Simulation summary

Within HSE06, BaBiO2Cl(101) surface (Cmcm, No. 63) (terminated by O over BaBiCl, from the bulk band edges) is found to have a VBM depth below vacuum of 5.56 eV.
Within r2SCAN, Cu2CdGeSe2S2(111) surface (Fmm2, No. 42) (terminated by half a layer of Cd over Se, from the bulk band edges) is found to have a VBM depth below vacuum of 4.69 eV.
Within r2SCAN+rVV10, C16H6O8Zn2(001) surface (C2/c, No. 15) (terminated by 2 H over Zn, from the bulk band edges) is found to have a VBM depth below vacuum of 6.86 eV.
GaRhO3(10-14) surface (R-3, No. 148) (terminated by O over 2 O, from the bulk band edges) was studied in HSE06, where its VBM depth below vacuum equals 7.55 eV.
Sr4RuO6(10-11) surface (R-3c, No. 167) (terminated by Sr over O, from the bulk band edges) was studied in r2SCAN, where its VBM depth below vacuum equals 2.71 eV.
Within r2SCAN, Fe3Al2Si3(010) surface (P-1, No. 2) (terminated by Si over Al, from the bulk band edges) is found to have a VBM depth below vacuum of 4.65 eV.
Zr3Pd4Bi2Sb2(100) surface (I-42m, No. 121) (terminated by 2 Pd over Zr3Bi2Sb2, from the bulk band edges) was studied in HSE06, where its VBM depth below vacuum equals 4.16 eV.
Within r2SCAN, Nd2Ta2O7Cl2(010) surface (C2/m, No. 12) (terminated by Nd2Ta2O7Cl2 over Nd2Ta2O7Cl2, from the bulk band edges) (remark: 4f levels left out) is found to have a VBM depth below vacuum of 6.64 eV.
The (100) surface of TeSeO (P21/m) (ending in Se over O, from the bulk band edges) was studied in r2SCAN+rVV10, where its VBM depth below vacuum equals 5.81 eV.
GdCu2O4(111) surface (C2/c, No. 15) (terminated by O over O and GdO, from the bulk band edges) was studied in HSE06, where its VBM depth below vacuum equals 6.20 eV.
Within r2SCAN+U, MgNi4O8(01-12) surface (R-3m, No. 166) (terminated by O over Ni2O2, from the bulk band edges) is found to have a VBM depth below vacuum of 7.20 eV.
SrAgTeF(101) surface (P4/nmm, No. 129) (terminated by Sr over AgF, from the bulk band edges) was studied in HSE06, where its VBM depth below vacuum equals 3.67 eV.
BiNbO4(001) surface (P-1, No. 2) (terminated by O over Bi, from the bulk band edges) was studied in r2SCAN, where its VBM depth below vacuum equals 6.88 eV.
SrPdF4(100) surface (I4/mcm, No. 140) (terminated by 2 F over SrPd, from the bulk band edges) was studied in HSE06, where its VBM depth below vacuum equals 7.69 eV.
The (110) surface of Li2Cu2TeO6 (C2/m) (ending in O over Cu, from the bulk band edges) was studied in r2SCAN, where its VBM depth below vacuum equals 6.08 eV.
CdGa4As4Se(01-120) surface (R3m, No. 160) (terminated by CdGa4As4Se over CdGa4As4Se, from the bulk band edges) was studied in r2SCAN, where its VBM depth below vacuum equals 5.25 eV.
NaErCl4(110) surface (P2/c, No. 13) (terminated by Cl over Cl, from the bulk band edges) was studied in HSE06 (remark: 4f levels left out), where its VBM depth below vacuum equals 9.19 eV.
Within HSE06, the (010) surface of SrMg2Ga2N4 (Cm) (ending in SrMg2Ga2N4 over SrMg2Ga2N4, from the bulk band edges) is found to have a VBM depth below vacuum of 4.91 eV.
Within HSE06, monoclinic Dy2O3(010) surface (C2/m, No. 12) (terminated by Dy2O3 over Dy2O3, from the bulk band edges) (remark: 4f levels left out) is found to have a VBM depth below vacuum of 5.64 eV.
double perovskite Sr2NdBiO6(010) surface (terminated by O over O and SrO, from the bulk band edges) was studied in HSE06 (remark: 4f levels left out), where its VBM depth below vacuum equals 6.98 eV.
Within r2SCAN+rVV10, SnF4(001) surface (I4/mmm, No. 139) (terminated by half a layer of F over SnF2, from the bulk band edges) is found to have a VBM depth below vacuum of 11.35 eV.
CuAlSeS(101) surface (I212121, No. 24) (terminated by S over Al, from the bulk band edges) was studied in r2SCAN, where its VBM depth below vacuum equals 5.74 eV.
Within HSE06, MgV2O6(110) surface (C2/c, No. 15) (terminated by O (out of VO) over V (out of VO) and O, from the bulk band edges) is found to have a VBM depth below vacuum of 9.95 eV.
Within HSE06, BaNd2NiO5(010) surface (Immm, No. 71) (terminated by 2 O over BaNd2NiO, from the bulk band edges) (remark: 4f levels left out) is found to have a VBM depth below vacuum of 6.05 eV.
Within r2SCAN, La2IrO5(121) surface (I4/m, No. 87) (terminated by O over O and LaIrO, from the bulk band edges) is found to have a VBM depth below vacuum of 4.66 eV.
Within r2SCAN+rVV10, GeS(100) surface (P4/nmm, No. 129) (terminated by GeS over GeS, from the bulk band edges) is found to have a VBM depth below vacuum of 4.92 eV. In experiments on GeS (orthorhombic layered, Pnma), the ionisation energy is 5.74 eV (XPS).
Within r2SCAN, LaV3O9(111) surface (P21/m, No. 11) (terminated by half a layer of O over half a layer of O, half a layer of O and O, from the bulk band edges) is found to have a VBM depth below vacuum of 8.31 eV.
Ba5As4(100) surface (Cmce, No. 64) (terminated by As over 2 Ba, from the bulk band edges) was studied in r2SCAN+rVV10, where its VBM depth below vacuum equals 4.23 eV.
Within r2SCAN, SrGa2Sb2O7(0001) surface (R32, No. 155) (terminated by half a layer of O over Sb, from the bulk band edges) is found to have a VBM depth below vacuum of 6.66 eV.
The (11-20) surface of AgIrF6 (R-3) (ending in F over F, from the bulk band edges) was studied in HSE06, where its VBM depth below vacuum equals 8.63 eV.
CaO2(100) surface (Pna21, No. 33) (terminated by O over Ca, from the bulk band edges) was studied in HSE06, where its VBM depth below vacuum equals 5.35 eV.
Within r2SCAN+U+rVV10, RbCrI3(001) surface (C2/c, No. 15) (terminated by Rb over 2 I, from the bulk band edges) is found to have a VBM depth below vacuum of 4.78 eV.